| compound | space group | theory | remark | result | expt. |
|---|---|---|---|---|---|
| CuAu-ordered In₀.₅Al₀.₅As | - | G0W0 from r2SCAN | - | fast impact-ionisation onset E_onset (electrons, G0W0) 5.66 eV; calculated G0W0 band gap used for the impact ionization rates 1.65 eV; G0W0 onset of fast hole-initiated impact ionisation 4.7 eV; G_0W_0 lifetime τ_e at E − E_CBM = 15 eV 0.49 fs | - |
| Li₂SnSe₃ | Cc, No. 9 | r2SCAN+rVV10, an upper bound | - | polar well depth 24.2 meV per atom; polarisation switching energy barrier E_b 65.9 meV per atom | - |
| SrMg₂P₂ | P3̄m1, No. 164 | AMSET without the carriers' screening of phonons (r2SCAN's bands fitted to HSE06's, with spin-orbit coupling) | - | μ_e (AMSET, 600 K) 25 cm2/V·s; (S²σ)_max (n-type, T = 600 K, AMSET) 19.1 μW/(cm K²); n-type Seebeck coefficient S (10¹⁹ cm⁻³, 600 K, AMSET) -411 μV K⁻¹; maximum n-type thermoelectric figure of merit at 600 K for an assumed κ_L 0.69; AMSET-calculated n-type mobility at 600 K along the axis with the second-highest mobility 34 cm2/V·s; electron POP scattering rate at 600 K (undoped crystal) 166.4 per ps | - |
| SrZnGa | P6₃/mmc, No. 194 | r²SCAN | the magnetic order is undecided | largest atomic magnetic moment 0.07 μ_B; μ_0M 0.05 T; magnitude of the spin polarisation P at the Fermi energy 3 %; magnetic energy difference ΔE = E_other − E_FM (lowest-energy other order) 0.0 meV per magnetic atom | - |
| Pd₅SnSe₂ | I4/mmm, No. 139 | r²SCAN | - | E_f -0.42 eV per atom | - |
| Na₂Ni₃(PO₄)₂(OH)₂ | C2/m, No. 12 | r2SCAN+U | - | net magnetic moment μ 0.00 μB per atom | - |
| LiSr₂Ge₃ | Fmmm, No. 69 | r2SCAN+rVV10 | - | bulk modulus K 46 GPa | - |
| LaIrO₃ | Pnma, No. 62 | r²SCAN | - | bulk modulus K 202 GPa | - |
| ScTi3N4 | Cmmm | r2SCAN+DMFT at 600 K with no U on the anions | - | DMFT optical conductivity integrated up to 0.5 eV, normalized to the band-structure value 93 %; light transmittance τ_v (metal film, thickness 10 nm, DMFT) 76 %; DMFT solar absorptance of a flat surface 34.3 %; absorption coefficient at a wavelength of 5000 nm from dynamical mean-field theory 62.1 per μm; DMFT reflectance at 5000 nm 96 %; band gap in the paramagnetic state (DMFT optics) 0.0 eV | - |
| RbCuHfTe₃(100) | P2₁/m, No. 11 | r²SCAN | - | surface energy per unit area 0.23 J m-2 | - |
| Ti₃GeN | Cmcm, No. 63 | r2SCAN with the coupling to phonons | - | Sommerfeld constant from r2SCAN with any spin-orbit coupling correction included 7.14 mJ/(mol K²) | - |
| Hf₂Se(0001) | P6₃/mmc, No. 194 | r2SCAN+rVV10 | - | surface energy per unit area 1.52 J m-2 | - |
| Na2ZnSiO4 | Pc | r2SCAN+rVV10 | - | low-frequency dielectric constant 5.7 | - |
| Mn₅Fe₄O₁₂ | P1̄, No. 2 | Boltzmann equation in r2SCAN+U | - | average frequency-normalised phonon broadening at 300 K from r2SCAN+U Boltzmann transport calculations 1.93 % | - |
| ZrSiTe | P4/nmm | GGA-PBEsol | - | ρ_ph(300 K) along the highest-conductivity axis, with SOC 21.27 micro-ohm cm; ρ_max/ρ_min over crystal directions (SOC included) 4.12; Ziman electron-phonon resistivity at 77 K with SOC 3.40 micro-ohm cm; temperature coefficient of the phonon-limited resistivity at 300 K with spin-orbit coupling 0.388 % per K; τ_Drude (300 K, SOC) 54.0 fs; unscreened plasma energy ħω_p (PBEsol, spin-orbit interaction included) 1.78 eV | - |
| triclinic CaSi₂O₅ | - | r2SCAN, at 300 K with vibrations | - | r2SCAN volume at 300 K including vibrational effects 10.45 Å³/atom | CaSi2O5 (C2/c): volume = 10.00 Å³/atom (diffraction) |
| LuNi₂O₄ | Fd3̄m, No. 227 | r²SCAN | - | energy width ΔE of the transparent range above the lowest plasmon resonance 0.33 eV; bandwidth of hyperbolic dispersion 0.00 eV; C* (CIE L*C*h) 5; CIELAB L* 46; CIELAB a* -3; CIELAB yellow-blue coordinate b* -4 | - |
| Tl₆WO₁₂ | R3̄, No. 148 | HSE | - | calculated smallest direct gap 1.36 eV; calculated E_g^SOC 1.34 eV | - |
| ScGaO₃ | P6₃cm, No. 185 | r²SCAN | - | modulus of rigidity 92 GPa; Young's modulus E 239 GPa | - |
| Tc₃Co₄Ge | I4/mmm, No. 139 | r²SCAN | - | calculated VBM–CBM gap 0.00 eV | - |
| RbNbCl₆ | C2/c, No. 15 | DD-r2SCANH with spin-orbit coupling | - | calculated VBM–CBM gap 4.41 eV | - |
| Ti3SiO8 | P-43m | r²SCAN | - | bulk modulus K 263 GPa | - |
| CdAsP | I2₁2₁2₁, No. 24 | r2SCAN+rVV10 | - | ρ 5.17 g/cm3; E_hull (compound itself excluded from the hull) 24 meV per atom; cohesion energy 2.78 eV per atom | - |
| ordered GaTe₀.₂₅Se₀.₇₅ | Cm, No. 8 | r2SCAN+rVV10 | - | net magnetic moment μ 0.00 μB per atom | - |